- BaCu2S3SeSi (P1): r²SCAN theoretical minimum direct band gap 1.656 eV
- ordered AlAs0.2Sb0.8 (R3m), +3% [1-100] uniaxial strain, lateral dimensions fixed: r²SCAN theoretical minimum direct band gap 0.616 eV
- Ag2SeSnTe2 (Cmc21): LDA (remark: doubtful: the gap is so narrow that the bands may be crossed or inverted) theoretical minimum direct band gap 0.042 eV
- α-quartz silicon(IV) oxide (P3221), (0001)-plane biaxial strain: +1%: GGA-PBEsol theoretical minimum direct band gap 5.980 eV [measured: unstrained SiO2 (P42/mnm): optical gap = 8.75 eV (single crystal, 290 K, optical absorption threshold)]